DFT results

GGA-PBEsol predicts that WCo2Al (P4/mmm) has a volume per atom of 11.9 Å³ per atom.

When Cs2GeCl6 (Fm-3m) is measured, the volume is 29.56 Å³/atom (diffraction). GGA-PBEsol predicts that Cs2GeCl6 (Fm-3m) has a volume per atom of 29.5 Å³ per atom.

As measured, unstrained BaTe (Fm-3m) has a volume of 42.62 Å³/atom (diffraction). GGA-PBEsol gives rock-salt BaTe (Fm3̄m) (+1% (110) biaxial strain) a volume per atom of 42.5 Å³ per atom.

Experimentally, unstrained Mg3Sb2 (P-3m1) has a volume of 26.18 Å³/atom (diffraction). GGA-PBE gives Mg3Sb2 (P-3m1) (-1.5% biaxial strain in the (0001) plane) a volume per atom of 26.4 Å³ per atom.

GGA-PBE gives W3Ta (P42/mmc) a volume per atom of 16.8 Å³ per atom.

As measured, PbFCl (P4/nmm) has a volume of 20.40 Å³/atom (diffraction). LDA predicts that matlockite PbFCl has a volume per atom of 18.9 Å³ per atom.

In experiments on Au2S (Pn-3m), the volume is 21.09 Å³/atom (diffraction). GGA-PBEsol predicts that Au₂S (Pn3̄m) has a volume per atom of 23.9 Å³ per atom.

r²SCAN predicts that FeVSb (F4̄3m) has a volume per atom of 15.9 Å³ per atom.